Calculated properties

CO2 in Pnma, at 2 GPa by r²SCAN+D3(BJ) → average volume per atom 12.2 Å3/atom; vs expt.: CO2 (Pa-3) at ambient pressure: volume 14.82 Å³/atom (150 K, diffraction)
AuPtS₂ in P2/m by DFT (PBEsol) → formation enthalpy -0.22 eV atom⁻¹
Ag₃CoSc₄ in P4/mmm, uniaxial [001] strain of +3.6% by DFT (r2SCAN) → calculated energy band gap 0.00 eV
Pb₆Sr₂RaAs₆ in P-31m by PET-MAD-S 1.6 (machine-learned potential) → Hill-averaged shear modulus G_H 7.44 GPa, Hill-averaged Young's modulus 20.86 GPa, c11 48.63 GPa, c12 40.24 GPa, c13 23.91 GPa, c33 46.55 GPa